DFT results

According to DFT (r2SCAN), Na2MgSn [P63/mmc] has a volume of 27.6 Å³/atom. As measured, it has a volume of 27.85 Å³/atom (293 K, diffraction). At the DFT (r2SCAN) level, cubic Laves phase ScIr2 shows a bulk modulus of 236 GPa. At the DFT (r2SCAN) level, Sr2CuO3 (distrontium cuprate) [Immm] shows a formation energy of -2.32 eV/atom. According to DFT (PBE), CrMn [Pm-3m] has a net magnetic moment of 0.20 μB/atom.